DFT results

At the mBJ level, rock-salt BaO (Fm-3m) (on the r2SCAN structure) shows a calculated Eg^dir of 3.45 eV. Experiment gives BaO (Fm-3m) a smallest direct gap of 3.98 eV (NaCl type, single crystal, 2 K, direct gap at X point).
At the hybrid DFT (HSE06) level, spinel cadmium indate (at the r2SCAN geometry) shows a calculated Eg^dir of 2.61 eV.
According to HSE06 with spin-orbit coupling, Sr2CdGe2OS6 (P-421m) (on the r2SCAN structure) has a calculated Eg^dir of 3.62 eV. In experiments on it, the band gap is 3.62 eV (optical).
At the vdW-DF3-opt2 level, Cs2CdGe3S8 (P2_12_12_1) shows a calculated Eg^dir of 2.09 eV. Measurements on it find a band gap of 3.38 eV (orthorhombic).
At the hybrid DFT (HSE06) level, NaSb (P21/c) shows a calculated Eg^dir of 1.10 eV. In the lab, NaSb (P21/c) shows a band gap of 0.82 eV.
At the B3LYP level, orthorhombic terbium manganite (remark: 4f levels left out) shows a calculated Eg^dir of 3.33 eV. In the lab, it shows a smallest direct gap of 1.7 eV (single crystal, 295 K, ellipsometry).
At the evGW0 level, Bi2CdS4 (C2/m) (cell and ions relaxed in r2SCAN+rVV10) shows a calculated Eg^dir of 2.24 eV.
According to DFT (LDA), paratellurite (tellurium dioxide) has a calculated Eg^dir of 3.04 eV. In experiments on it, the smallest direct gap is 3.79 eV (alpha-TeO2 (paratellurite), powder, diffuse reflectance spectroscopy).
At the B3LYP level, ZnB12O14(OH)10 (P21/c) shows a calculated Eg^dir of 8.02 eV.
At the hybrid DFT (HSE06) level, zabuyelite (lithium carbonate) (C2/c) shows a calculated Eg^dir of 7.43 eV. When Li2CO3 (C2/c) is measured, the optical gap is 7.5 eV (roughly, between 7.1 and 7.6 eV by the onset's assumed shape, at 295 K, by reflection electron energy loss spectroscopy).
According to DD-r2SCANH with spin-orbit coupling, strontium magnesium fluoride (SrMgF4) (P2_1) (at the r2SCAN geometry) has a calculated Eg^dir of 12.75 eV.
At the HSEsol level, gallium antimonide (GaSb) shows a calculated Eg^dir of 0.89 eV. Experiment gives it a band gap of 0.72 eV (sphalerite).
According to DFT (r2SCAN), rhombohedral antimony triiodide has a calculated Eg^dir of 2.35 eV. In experiments on it, the band gap is 2.3 eV.
At the r2SCAN+rVV10 level, Ru2Ge3 (P-4c2) shows a calculated Eg^dir of 0.45 eV. Experiment gives it a band gap of 0.34 eV (tetragonal (high-temperature), high-temperature phase, from resistivity, resistivity vs temperature).
At the LAK level, defect chalcopyrite HgIn2Te4 (cell and ions relaxed in r2SCAN+rVV10) shows a calculated Eg^dir of 1.14 eV. Measurements on HgIn2Te4 (I-4) find a band gap of 0.86 eV.
At the r2SCAN0 level, Ag2CrO4 (Pnma) shows a calculated Eg^dir of 3.90 eV.